First-principles data

r2SCAN+U run on Mo₂O₁₉V₅ [Pm] finished: average volume per atom = 15.2 Å³/atom
r2SCAN meta-GGA run on Co₂HfLi₂Si₂Zr [P-4m2] finished: average volume per atom = 13.0 Å³/atom
r2SCAN+rVV10 run on DyLiO₂ [Pnma] finished: average volume per atom = 12.3 Å³/atom; vs experiment: DyLiO2 (P21/c): volume = 13.18 Å³/atom (diffraction)
r2SCAN meta-GGA run on Ru3Zn [P-3m1] finished: average volume per atom = 13.6 Å³/atom
r2SCAN+rVV10 run on CsLa₂PS₂ [P6₃/mmc] finished: average volume per atom = 30.7 Å³/atom
r2SCAN+U run on Fe₂Mo₃O₁₂ (ferric molybdate) [Ia-3d] finished: average volume per atom = 15.3 Å³/atom
r2SCAN meta-GGA run on BeC₁₃N₂Si₁₆ [Pm] finished: average volume per atom = 10.5 Å³/atom
r2SCAN meta-GGA run on NaO₆SbSr₃ [R-3c] finished: average volume per atom = 14.5 Å³/atom
optB86b-vdW run on SSe₂Zr [P2₁/m] finished: average volume per atom = 22.5 Å³/atom
r2SCAN meta-GGA run on AlFS [P4₂/mmc] finished: average volume per atom = 14.1 Å³/atom
r2SCAN meta-GGA run on Hf₅MnSb₃ [P6₃/mcm] finished: average volume per atom = 20.3 Å³/atom
r2SCAN meta-GGA run on Ca5Ag2Sn4 [Pbam] finished: average volume per atom = 27.1 Å³/atom
r2SCAN+rVV10 run on CsN₈Sc₃Zr₄ [P2/m] finished: average volume per atom = 13.0 Å³/atom
r2SCAN meta-GGA run on C₃Sc₂Tl₄Zr₂ [R-3m] finished: average volume per atom = 19.1 Å³/atom
r2SCAN+rVV10 run on K2VSbSeS4 [Pnma] finished: average volume per atom = 27.9 Å³/atom
r2SCAN meta-GGA run on OSSi [C2] finished: average volume per atom = 21.6 Å³/atom